Computed values

crystal; space group; theory; result; measured
Sr2MgPt3Zn4; P-4m2, tetragonal; r2SCAN meta-GGA; "plasma energy ħω_p 4.16 eV; √⟨v_F²⟩ 5.58 ×10⁵ m/s; product of resistivity and mean free path 16.9 ×10⁻¹⁶ Ω m²; minimum plasma frequency 3.79 eV; maximum plasma frequency 4.33 eV; product of resistivity and electron mean free path along the most favourable axis 15.6 ×10⁻¹⁶ Ω m²"; -
Ba8P4OF2; I4/mmm; r2SCAN+rVV10; "hydrostatic pressure coefficient of the energy gap -24.3 meV/GPa; calculated band gap volume deformation potential 1.14 eV; calculated hydrostatic deformation potential of the lowest direct gap (dE/d ln V) 1.14 eV; bulk modulus 46.9 GPa"; -
Tl2BaBe2F8; R-3m; r2SCAN with spin–orbit coupling; "spin-splitting energy ΔE (VB) 0.00 meV; spin-splitting parameter α of the valence band 0.00 eV Å; conduction-band spin splitting 0.00 meV; CB spin-splitting coefficient α 0.00 eV Å"; -
Ba3Pu2MoO9; Pc, monoclinic; r2SCAN+U; magnetic moment 0.40 Bohr magnetons per atom; -
Ta6VMo5; Immm, orthorhombic; r2SCAN meta-GGA; N(E_F) 0.63 per eV per atom; -
Hf2PdCu; P4/mmm, tetragonal; r2SCAN meta-GGA; "n(Hf 5d) per atom summed over filled states 3.1; normalized first moment of the occupied Hf 5d projected density of states about E_F -2.47 eV; n(Pd 4d) per atom summed over filled states 9.1; normalized first moment of the occupied Pd 4d projected density of states about E_F -4.11 eV; n(Cu 3d) per atom summed over filled states 9.6; normalized first moment of the occupied Cu 3d projected density of states about E_F -3.49 eV"; -
CsSrScBr6; P-31c, trigonal; HSE06 hybrid DFT; "calculated smallest direct band-gap energy E_g,dir 4.97 eV; bandgap calculated with spin–orbit coupling (SOC) 4.87 eV"; -
Pd8SbTe2; C2/m; r2SCAN meta-GGA; Fermi-level density of states g(E_F) in the presence of SOC 0.39 per eV per atom; -
MgIrGa4; C2/m; r2SCAN meta-GGA; "volume-normalised absorption cross-section of a small spherical particle in water over 400–700 nm 13 μm²/μm³; volume-normalised absorption cross-section of a small spherical particle in water over 700–1350 nm 4.2 μm²/μm³"; -
C10H6Te2; P-1, triclinic; r2SCAN+rVV10 shifted to the HSE06 gap; "RI (long-wavelength limit) 2.22; high-frequency dielectric constant 4.92; index of refraction at 589 nm 2.42; long-wavelength Δn 0.734; optical birefringence at 589 nm 0.983; optical absorption edge at 1 μm⁻¹ (direct transitions only) 2.77 eV"; -
palladium ditelluride; Pnnm, orthorhombic; r2SCAN+rVV10; "spectral extent of optical hyperbolicity 0.00 eV; mean imaginary part of the interband dielectric function from 800 to 2500 nm 41"; -
La7Pt3; P6_3mc, hexagonal; r2SCAN meta-GGA; E_f -0.84 eV per atom; -
(ClO2)NbF6; Pmmn, orthorhombic; r2SCAN+rVV10; "a-axis electron effective mass 3.4 m0; electron effective mass along [001] 42 m0; m_e*[010] 46 m0"; -
Rb4RuH6; R-3c, rhombohedral; r2SCAN meta-GGA; splitting of the top two valence bands 0.01 eV; -
Zr4Ag; C2/m, monoclinic; r2SCAN meta-GGA; incompressibility 98 GPa; -
C23H28NO3P; P1, triclinic; r2SCAN+rVV10; E_f -0.17 eV per atom; -
NiGaS2; P-4m2; r2SCAN meta-GGA; N(E_F) 0.23 per eV per atom; -
Fr2TlFeO4; I-4, tetragonal; r2SCAN+U; "principal EFG component V_zz at the Tl site 11.6 ×10²¹ V/m²; EFG asymmetry (Tl) 0.00; principal EFG component V_zz at the Fe site 2.18 ×10²¹ V/m²; EFG asymmetry (Fe) 0.00; principal EFG component V_zz at the O site 9.72 ×10²¹ V/m²; EFG asymmetry (O) 0.12"; -
KAg2ReBr8; P-1; r2SCAN+rVV10 shifted to the HSE06 gap; "RI (long-wavelength limit) 3.85; high-frequency dielectric constant 14.8; index of refraction at 589 nm 1.89; long-wavelength Δn 3.014; optical birefringence at 589 nm 1.592; optical absorption edge at 1 μm⁻¹ (direct transitions only) 0.54 eV"; -
LiNb7O12; P2_1/c, monoclinic; HSE06 hybrid DFT; largest sphere-integrated Nb moment magnitude 0.18 Bohr magnetons; -
Ta5P4; I4/m, tetragonal; r2SCAN meta-GGA; "CIE L* 75; CIELAB a* (+ red, − green) 1; color parameter b* 4; C* (CIELAB color) 5"; -
Sr2CaMoO6; C2/m, monoclinic; HSE06 hybrid DFT; calculated E_g 3.68 eV; Sr2CaMoO6 (P21/c): optical gap = 2.7 eV (at room temperature, from the onset of optical absorption)
Lu3NbO7; P-1, triclinic; r2SCAN meta-GGA; average electron effective mass 2.40 m0; -
TiV5Mo2; I4/mmm; r2SCAN meta-GGA; "d_NN(Ti–V) 2.65 angstrom; d_NN(V–Mo) 2.65 angstrom; closest V–V contact distance 2.65 angstrom"; -